1. monoclinic Hf2La2O7 in C2/m, #12: HSE06 (remark: without LO-TO splitting) highest Γ-point phonon frequency 802 cm-1 [observed: Hf2La2O7 (pyrochlore, Fd-3m): highest zone-centre phonon = 755 cm⁻¹ (powder, highest Raman-active mode, F2g, Raman spectroscopy)]
2. orthorhombic BN in Fmm2, #42, shear strain of +3% between the [100] and [010] directions: rVV10 (remark: without LO-TO splitting) highest Γ-point phonon frequency 1323 cm-1 [observed: unstrained BN (hexagonal, P63/mmc): highest zone-centre phonon = 1370 cm⁻¹ (Lorentz oscillator parameters from literature infrared data)]
3. cubic GaAuZr in F-43m, #216, -0.75% uniaxial deformation along [001]: r2SCAN D_calc 9.693 g/cm3, average nearest-neighbour interatomic distance 2.711 angstrom, shortest bond length from Au to its first coordination sphere 2.711 angstrom, longest center-to-vertex distance in the Au coordination polyhedron 2.711 angstrom, mean transverse normal strain 0.277 %
4. Mo3Pt in Pm-3n, on the lattice of Nb3Pt: LDA (remark: doubtful: the average over energy may be far from the value at the Fermi level itself, and can even change the other way) electronic DOS in a window of about ±0.2 eV centered on the Fermi energy 1.173 states/eV per atom
5. rhombohedral InTa2C in R3m, #160: PET-OMAD-S (machine-learned potential) K0 173 GPa
6. orthorhombic ordered In0.25Ga0.5Al0.25Sb in Amm2, #38: PBEsol θD from elastic constants 239.0 K
7. monoclinic ordered TiTa0.5Nb0.5Cu4 in C2/m, #12, (010)-plane biaxial strain: -2%: PET-OMAD-S (machine-learned potential) cell volume per atom 12.7 Å3/atom
8. tetragonal AlInMgSe4 in I-4, #82: mTASK (remark: doubtful) harmonic mean of the directional hole effective masses 1.602 mₑ
9. zinc-blende CdS, shear strain of +3% between the [110] and [001] directions: GW (G0W0 from r2SCAN) calculated Eg^dir 2.170 eV [observed: unstrained CdS (sphalerite, F-43m): band gap = 2.4 eV]
10. ScIrSn in F-43m: HSE06 electronic DOS in a window of about ±0.2 eV centered on the Fermi energy 0.826 states/eV per atom, average electron speed at the Fermi level 4.709 10⁵ m/s
11. monoclinic GaIn2P2Sb in Cm, #8: PBEsol cell volume per atom 26.2 Å3/atom
12. orthorhombic GaInFeMn in Pmmm, #47, (010)-plane biaxial strain: -3%: HSE06 calculated band gap Eg 0.00 eV